{"compound": "low quartz (SiO₂)", "system": "P = 1.5 GPa", "method": "PET-OMAD-S (machine-learned potential)", "stiffness matrix element C44 [GPa]": 51.46, "ν (Hill average)": 0.133, "polycrystalline longitudinal elastic wave velocity v_l [km s⁻¹]": 5.650, "polycrystalline shear wave velocity [km s⁻¹]": 3.676, "θ_D from the mean sound velocity [K]": 519.2, "lab value": "SiO2 (P3121) at ambient pressure: transverse speed of sound = 4.05 km/s (Voigt-Reuss-Hill average of measured elastic constants); SiO2 (low quartz, P3121) at ambient pressure: Debye temperature = 574 K (from elastic constants, from averaged shear and compressional velocities); SiO2 (quartz, P3121) at ambient pressure: Poisson's ratio = 0.08, longitudinal speed of sound = 5.8 km/s; SiO2 (α quartz, P3121) at ambient pressure: C44 = 58 GPa (single crystal)"}
{"compound": "La₂Ge₂Te", "space_group": "#166", "method": "PET-OMat-S (machine-learned potential)", "stiffness matrix element C44 [GPa]": 34.25, "ν (Hill average)": 0.368, "polycrystalline longitudinal elastic wave velocity v_l [km s⁻¹]": 3.385, "polycrystalline shear wave velocity [km s⁻¹]": 1.549, "θ_D from the mean sound velocity [K]": 170.4}
{"compound": "scandium copper aluminum germanide (Sc₃CuAl₃Ge₂)", "space_group": "#189", "method": "GGA-PBEsol", "stiffness matrix element C44 [GPa]": 84.45, "ν (Hill average)": 0.230, "polycrystalline longitudinal elastic wave velocity v_l [km s⁻¹]": 6.379, "polycrystalline shear wave velocity [km s⁻¹]": 3.779, "θ_D from the mean sound velocity [K]": 485.8}
{"compound": "SrCoRuGe2", "space_group": "I-4m2", "method": "MACE-MPA-0 (machine-learned potential)", "stiffness matrix element C44 [GPa]": 47.90, "ν (Hill average)": 0.255, "polycrystalline longitudinal elastic wave velocity v_l [km s⁻¹]": 4.460, "polycrystalline shear wave velocity [km s⁻¹]": 2.558, "θ_D from the mean sound velocity [K]": 317.2}
{"compound": "Rb2In2PbSn", "space_group": "P4mm", "method": "LDA", "stiffness matrix element C44 [GPa]": 7.98, "ν (Hill average)": 0.302, "polycrystalline longitudinal elastic wave velocity v_l [km s⁻¹]": 2.500, "polycrystalline shear wave velocity [km s⁻¹]": 1.330, "θ_D from the mean sound velocity [K]": 136.8}
{"compound": "rubidium calcium magnesium antimonide (Rb₂CaMgSb₂)", "space_group": "#115", "method": "PET-OMat-S (machine-learned potential)", "stiffness matrix element C44 [GPa]": 9.08, "ν (Hill average)": 0.250, "polycrystalline longitudinal elastic wave velocity v_l [km s⁻¹]": 3.141, "polycrystalline shear wave velocity [km s⁻¹]": 1.814, "θ_D from the mean sound velocity [K]": 178.2}
{"compound": "CaZnRuSi2", "space_group": "I-4m2", "method": "MACE-MPA-0 (machine-learned potential)", "stiffness matrix element C44 [GPa]": 67.39, "ν (Hill average)": 0.298, "polycrystalline longitudinal elastic wave velocity v_l [km s⁻¹]": 5.869, "polycrystalline shear wave velocity [km s⁻¹]": 3.150, "θ_D from the mean sound velocity [K]": 407.5}
{"compound": "Y-Sc-Ir-Ni compound YScIrNi", "space_group": "#216", "method": "GGA-PBEsol", "stiffness matrix element C44 [GPa]": 48.01, "intraband plasma frequency ω_p (isotropic average) [eV]": 5.403, "ρ × λ (directional average) [10⁻¹⁶ Ω m²]": 10.27, "ν (Hill average)": 0.355, "polycrystalline longitudinal elastic wave velocity v_l [km s⁻¹]": 4.522, "polycrystalline shear wave velocity [km s⁻¹]": 2.144}
{"compound": "MgHg₃SeTe₃", "space_group": "#160", "method": "PET-OMat-S (machine-learned potential)", "stiffness matrix element C44 [GPa]": 11.30, "ν (Hill average)": 0.332, "polycrystalline longitudinal elastic wave velocity v_l [km s⁻¹]": 2.835, "polycrystalline shear wave velocity [km s⁻¹]": 1.422, "θ_D from the mean sound velocity [K]": 145.5}
{"compound": "titanium platinum nitride (Ti₂PtN)", "space_group": "#166", "method": "PET-OMat-S (machine-learned potential)", "stiffness matrix element C44 [GPa]": 89.85, "ν (Hill average)": 0.287, "polycrystalline longitudinal elastic wave velocity v_l [km s⁻¹]": 5.819, "polycrystalline shear wave velocity [km s⁻¹]": 3.182, "θ_D from the mean sound velocity [K]": 451.3}
{"compound": "potassium silver telluride (KAgTe)", "space_group": "#194", "method": "SevenNet-0 (machine-learned potential)", "stiffness matrix element C44 [GPa]": 6.74, "ν (Hill average)": 0.295, "polycrystalline longitudinal elastic wave velocity v_l [km s⁻¹]": 2.684, "polycrystalline shear wave velocity [km s⁻¹]": 1.446, "θ_D from the mean sound velocity [K]": 149.0}
{"compound": "magnesium gallium telluride (MgGa₂Te₄)", "space_group": "#82", "method": "PET-OMat-S (machine-learned potential)", "stiffness matrix element C44 [GPa]": 22.49, "ν (Hill average)": 0.249, "polycrystalline longitudinal elastic wave velocity v_l [km s⁻¹]": 3.098, "polycrystalline shear wave velocity [km s⁻¹]": 1.792, "θ_D from the mean sound velocity [K]": 183.7}
{"compound": "rubidium tantalum nitride (RbTaN₂)", "space_group": "#166", "method": "SevenNet-0 (machine-learned potential)", "stiffness matrix element C44 [GPa]": 36.21, "ν (Hill average)": 0.309, "polycrystalline longitudinal elastic wave velocity v_l [km s⁻¹]": 5.190, "polycrystalline shear wave velocity [km s⁻¹]": 2.728, "θ_D from the mean sound velocity [K]": 368.7}
{"compound": "Zr-Mo-Ru compound Zr₃MoRu₂", "space_group": "#123", "method": "PET-OMAD-S (machine-learned potential)", "stiffness matrix element C44 [GPa]": 41.46, "ν (Hill average)": 0.342, "polycrystalline longitudinal elastic wave velocity v_l [km s⁻¹]": 5.168, "polycrystalline shear wave velocity [km s⁻¹]": 2.530, "θ_D from the mean sound velocity [K]": 327.7}
{"compound": "Ga₄NAs₂Sb", "space_group": "#82", "method": "SevenNet-l3i5+D3(BJ) (machine-learned potential)", "stiffness matrix element C44 [GPa]": 31.94, "ν (Hill average)": 0.354, "hardness (Vickers, empirical estimate) [GPa]": 3.248, "polycrystalline longitudinal elastic wave velocity v_l [km s⁻¹]": 4.065, "polycrystalline shear wave velocity [km s⁻¹]": 1.931, "θ_D from the mean sound velocity [K]": 237.1}
{"compound": "manganese zinc selenide (MnZnSe₂)", "space_group": "#166", "method": "MACE-MPA-0 (machine-learned potential)", "remark": "not the ground state", "stiffness matrix element C44 [GPa]": 25.27, "ν (Hill average)": 0.326, "polycrystalline longitudinal elastic wave velocity v_l [km s⁻¹]": 4.320, "polycrystalline shear wave velocity [km s⁻¹]": 2.196, "θ_D from the mean sound velocity [K]": 270.5}